DFT results

compound, space group, case, functional, calculated band gap [eV], experiment
Cd2MgMoO6, I4/m, on the lattice of Sr2MgMoO6, GGA-PBE, 1.44, -
tungsten manganese silicide (W2Mn3Si), "P63/mmc, No. 194", -1.2% strain applied along the [0001] axis, AM05, 0.00, -
Mo2Se3Te, "P3m1, No. 156", "biaxial ε_∥ = -0.5%, (0001) plane", GW (G0W0@PBE), 0.99, "Mo2Se3Te (alloy, P63/mmc): optical gap = 1.42 eV (1 layer, photoluminescence peak)"
I2NaO8Rb, "R-3m, No. 166", -, GGA-PBE, 2.35, -
beta-N4Si3, -, "biaxial ε_∥ = -1%, (0001) plane", GFN1-xTB (tight binding), 5.12, unstrained N4Si3 (amorphous): band gap = 5.0 eV (stoichiometric)
Cd4O4PY, "P4/mmm, No. 123", -, GGA-PBE, 0.00, -
gallium aluminum phosphide (GaAl2P3), "I-4m2, No. 119", -, LDA, 1.46, -
InGa7P8, P3m1, +3% biaxial strain in the (0001) plane, HSE06@PBE, 1.33, -
Co-Ni-Cu-Al compound CoNi5Cu2Al8, "Cmmm, No. 65", -, GGA-PBE, 0.00, -
BrCl5Rb6, "Cmmm, No. 65", -, GGA-PBEsol, 4.42, -
half-Heusler BiLaPt, "F-43m, No. 216", -, HSE, 0.00, -
2D layered Cs3I9Sb2, -, "biaxial ε_∥ = +1.6%, (0001) plane", LDA, 1.50, "unstrained Cs3I9Sb2 (layered perovskite, P-3m1): band gap = 2.05 eV"
tungsten ruthenium oxide (WRuO4), "Cmmm, No. 65", "biaxial ε_∥ = -2%, (010) plane", rev-vdW-DF2, 0.00, -
LiCa2BiTi4O12, I4/mmm, at 4 GPa, B3LYP, 3.86, -
AlPS4, "I222, No. 23", "biaxial ε_∥ = +0.8%, (001) plane", GLLB-SC, 4.38, -
anatase HfO2, "I41/amd, No. 141", -, AM05, 4.41, HfO2 (phase not stated): band gap = 5.65 eV (indirect)